Calculated properties

Hf1 Se4 Sn1 (space group C2/m), 2D slab, 1-layer slab / vdW-DF-C09 / ionization energy 5.91 eV
ordered Cd0.75Zn0.25Se (space group P3m1), Ag dopant on a Cd site (AgCd) (site 1 of 3), 1/12 substitution / DFT-PBEsol / lattice constant a 4.181 Å / lattice constant c 13.92 Å / mean distance from the doped site to its 4 nearest neighbours 2.564 Å / change in volume per atom -0.831 %
Au1 Cu1 Ni4 Sn2 (space group R-3m), neutral Ni monovacancy (VNi) (next to 1 Au, 3 Cu, 6 Ni and 4 Sn), cell size N_atoms = 32 / DFT-r2SCAN / mean outward shift of the defect site's first shell of neighbours -0.020 Å / largest shift of a host atom 0.268 Å
iron monoaluminide (space group Pm-3m) / DFT-PBEsol / volume 11.5 Å³ per atom; vs observed: volume 12.32 Å³/atom (diffraction)
Cd4Hg2SSe5 (space group P3m1), P substituting for Se (site 5 of 5), 1 in 15 / DFT-PBE (remark: doubtful: it includes the strain energy of another functional's geometry) / substitution energy 1.89 eV
Zr2TaC2N (space group I4/mmm), (001) surface, 20.5 Å film / DFT (LDA) / calculated band gap 0.00 eV
Bi1 Na1 S1 Se1 (space group R3m) / DFT-PBEsol / volume 24.9 Å³ per atom
As3 Ga3 In2 N2 (space group Imm2) / MACE-MPA-0 (machine-learned potential) / formation energy -0.09 eV per atom
In1 O3 Sc1 (001) surface (space group C2/m), 13.3 Å thick film / DFT-PBE / mean distance to the nearest neighbour 2.100 Å / distance between the film's outermost nuclei 11.09 Å / shortest distance between two atoms 2.000 Å
Al2 Ga1 Li3 O6 (10-10) surface (space group P31m), 4.6 Å thick film / DFT-PBE / mean distance to the nearest neighbour 1.773 Å / distance between the film's outermost nuclei 3.410 Å / shortest distance between two atoms 1.672 Å
In3Ga4P7 (space group P1), Al substituting for In (site 2 of 3), 1 in 6 / PET-OMat-S (machine-learned potential) / substitution energy -0.84 eV
zinc-blende ZnS (space group F-43m) / DFT-PBEsol / formation energy -0.83 eV per atom; vs observed: formation enthalpy -203 kJ/mol (β)
Ca6AsNSb2 (space group Fm-3m) / MACE-MPA-0 (machine-learned potential) / volume 27.2 Å³ per atom
3R-MoS2 (space group R3m), sheet, 3 layers / DFT (LDA) (remark: doubtful) / electron affinity 4.30 eV; vs observed: MoS2 (P63/mmc): electron affinity 4 eV
Al1 Ga3 N3 P1 (space group P3m1), neutral N monovacancy (VN) (site 3 of 3), 32-atom host supercell, chemical potentials taken from the elemental phases / DFT-PBEsol / formation energy 2.89 eV
Pt3 S6 Se2 Sn1 (space group P3m1), Sb dopant on a Se site (SbSe) (site 2 of 2), 1/6 substitution / DFT (LDA) (remark: doubtful: it includes the strain energy of another functional's geometry) / substitution energy 0.56 eV
face-centered cubic gold (111) surface, 9.4 Å thick film / DFT-PBE / density of states within about 0.2 eV of the Fermi level 0.248 states/eV per atom
diamond cubic elemental silicon (110) surface, H-terminated 3.9 Å slab / DFT-PBE / distance between the film's outermost nuclei other than H 1.897 Å / shortest distance between two atoms other than H 2.354 Å
trisodium arsenide (space group P63/mmc), neutral Na on the As site (NaAs), 24-atom simulation cell, Na-rich chemical potentials / DFT-PBE (remark: doubtful: it includes the strain energy of another functional's geometry) / formation energy 1.95 eV
Co2 Fe3 Pt1 (110) surface (space group P4/mmm), 3.9 Å thick film / DFT (LDA) / work function 4.83 eV
ordered Al0.5Ga0.5P (space group P3m1), neutral Ga monovacancy (VGa) (site 2 of 2), 32-atom host supercell, chemical potentials taken from the elemental phases / PBE+D3 (remark: doubtful: it includes the strain energy of another functional's geometry) / formation energy 4.33 eV
Ag1 Be1 Ga1 S3 (space group P-1), neutral Be on the Ag site, 36-atom simulation cell / DFT (LDA) / mean outward shift of the defect site's first shell of neighbours -0.165 Å / largest shift of a host atom 1.313 Å
Al7 As2 In1 P6 (space group C2) / DFT-HSE06 / calculated widest gap near the Fermi level 2.255 eV / calculated gap between filled and empty levels 2.255 eV
W3MoSe7Te (space group P3m1), neutral Mo-on-Se antisite (site 5 of 7), 36-atom cell / rev-vdW-DF2 / net spin moment of the cell 1.999 μB / largest spin moment on one atom 1.357 μB
wurtzite beryllium monoxide (10-10) surface, 4.7 Å thick film / PBE0@PBE / ionization energy 8.61 eV
RuNiSi2 (space group P21), (001) surface, 4.6 Å film / PET-OMat-S (machine-learned potential) / surface energy 1.80 J/m²
SnF2 (space group P41212), (001) surface, 6.4 Å film / DFT-PBE / ionization energy 5.57 eV
H3 I1 Sr2 (space group P-3m1), Te dopant on an I site (TeI), 1/4 substitution / DFT-PBE (remark: doubtful) / net spin moment of the cell 0.334 μB / largest spin moment on one atom 0.021 μB
Hf2 O8 Sn1 Zr1 (space group Fmm2), neutral Sn interstitial (Sn_i), 24-atom host supercell, chemical potentials taken from the elemental phases / MACE-MPA-0 (machine-learned potential) / formation energy 8.20 eV
nickel monoaluminide (space group R-3m), Hg dopant on an Al site (HgAl), 1/16 substitution / PET-OMAD-S (machine-learned potential) / substitution energy 1.38 eV
diantimony tritelluride (space group R-3m) / PBE+D3(BJ) / lattice constant a 4.272 Å / lattice constant c 29.87 Å; vs observed: a = 4.271, c = 30.459 Å (single crystal, single-crystal XRD)
C2 Ta1 V1 (space group P4/mmm) / DFT-r2SCAN / density of states within about 0.2 eV of the Fermi level 0.480 states/eV per atom / mean Fermi velocity 5.437 10⁵ m/s